crystal  symmetry  case  method  atomic volume [Å³ per atom]  experimental value
rhombohedral zirconium germanate  R3̄m, no. 166  -  PET-MAD-S 1.6 (machine-learned potential)  25.4  ZrGeO4 (I41/a): volume 10.41 Å³/atom (diffraction)
monoclinic NiPdPt₂Fe₂  Cm, no. 8  uniaxial [100] strain of +1.2%  DFT (LDA)  12.9  -